DFT results

When HfNbSe4 (P-3m1) is calculated with r2SCAN+rVV10, the formation energy per atom is -1.22 eV per atom.
We ran SevenNet-0 (machine-learned potential) on Y2LaScS6 (C2/m) (remark: without LO-TO splitting) and found that its highest phonon wavenumber at q = 0 (without LO–TO splitting) is 304 cm^-1.
When BiCsSr (P4/nmm, No. 129) (external pressure of 2 GPa) is calculated with HSEsol, the CBM effective mass is 0.18 m0.
We ran HISS on LuSn2Zn (P4/nmm, No. 129) and found that its density of states within about 0.2 eV of the Fermi energy is 0.329 states/eV per atom.
We ran DFT-PBEsol on Al5Cu4 (P-1, No. 2) and found that its atomic volume is 13.5 Å³/atom.
When ordered Hf0.8Ti0.2SSe (P3m1, No. 156) (+2% equibiaxial strain in (0001)) is calculated with PET-MAD-S 1.6+D3(BJ) (machine-learned potential), the atomic volume is 23.8 Å³/atom.
We ran optB88-vdW on L12 Pd3Ti ((111) in-plane biaxial strain of +2.4%, no out-of-plane cell relaxation) (remark: doubtful: the average over energy may be far from the value at the Fermi level itself, and can even change the other way) and found that its density of states within about 0.2 eV of the Fermi energy is 0.711 states/eV per atom and its average Fermi velocity is 1.934 10⁵ m/s.
When WO3 (P4/nmm) (+6.75% shear strain between [100] and [001]) is calculated with DFT-HSE06, the calculated energy band gap is 1.72 eV. Measurements on unstrained WO3 (phase not stated) find a band gap of 2.8 eV (orthorhombic).
When CdF4Pb (P4/mmm, No. 123) is calculated with DFT-PBEsol, the atomic volume is 14.8 Å³/atom.
When CGe13Si2 (P3m1, No. 156) is calculated with PET-MAD-S 1.6 (machine-learned potential), the atomic volume is 21.1 Å³/atom.
We ran DFT-PBEsol on Hg2ZnSTe2 (I-4m2) and found that its unit cell dimension a is 4.364 Å, its unit-cell parameter c is 18.41 Å, its crystal density is 7.137 g cm⁻³ and its mean nearest-neighbor separation is 2.609 Å.
We ran SCAN on Au2Cd3Y3 (P-62m, No. 189) (remark: doubtful) and found that its density of states within about 0.2 eV of the Fermi energy is 0.793 states/eV per atom.
We ran DFT-HSE06 on CGaW2 (R3m, No. 160) and found that its calculated energy band gap is 0.00 eV.
When SnTe2 (P63mc) (-1.5% uniaxial strain along [0001]) is calculated with r2SCAN+D3(BJ), the average Poisson strain is 0.332 %.
We ran PBEsol+DMFT on C10H10FeN4O10 (P-1, No. 2) (external pressure of 4.5 GPa) and found that its largest paramagnetic-state d-shell local moment at long times is 3.850 μ_B and its largest equal-time local magnetic moment of any d shell is 3.874 μ_B.
When trirutile magnesium ditantalate (uniaxial strain ∥ [110]: +3%) is calculated with DFT-PBEsol, the directional harmonic mean hole mass ⟨1/mh*⟩⁻¹ is 2.235 m0, the total energy per atom referenced to zero strain is 10.74 meV per atom and the uniaxial stress (tension positive) is 9.846 GPa.
When dialuminum trisulfide (I41md, No. 109) is calculated with DFT-r2SCAN, the C13 is 14.25 GPa, the C33 is 59.75 GPa, the C44 is 24.16 GPa, the Poisson's ratio from the Hill-averaged bulk and shear moduli is 0.236, the aggregate compressional wave velocity VP is 5.565 km s⁻¹ and the transverse sound velocity vt of the polycrystalline aggregate is 3.269 km s⁻¹.
When ordered Ba0.5Sr0.5Nb2O6 (P2/m, No. 10) (+2.4% equibiaxial strain in (100)) is calculated with BEEF-vdW (remark: doubtful: the result may have an error that comes from the set-up or the analysis), the CBM effective mass is 0.90 m0.
When rock-salt zinc monoselenide (external pressure of 2 GPa) is calculated with MS-PBEl, the density of states within about 0.2 eV of the Fermi energy is 0.317 states/eV per atom and the average Fermi velocity is 4.627 10⁵ m/s.
When CdCu2In2Se5 (Cm, No. 8) (-0.8% equibiaxial strain in (001)) is calculated with PBE0, the calculated energy band gap is 1.23 eV.
We ran PBEsol+D3(BJ) on elemental tin (Pm-3m, No. 221) and found that its atomic volume is 26.7 Å³/atom. In experiments on Sn (I41/amd), the volume is 27.05 Å³/atom (diffraction).
When Ba2SrWO6 (C2/m) is calculated with DFT-HSE06, the unit cell dimension a is 10.43 Å, the lattice constant b is 6.036 Å, the unit-cell parameter c is 6.130 Å, the crystal density is 6.739 g cm⁻³, the mean nearest-neighbor separation is 2.127 Å and the conventional unit cell angle β is 124.9 degrees.
When Ni3P2 (P-4m2, No. 115) (uniaxial strain ∥ [100]: +2%) is calculated with DFT (LDA), the density of states within about 0.2 eV of the Fermi energy is 0.743 states/eV per atom.
We ran DFT-r2SCAN on NaIn2Br3 (Immm) (Immm order) and found that its atomic volume is 33.0 Å³/atom.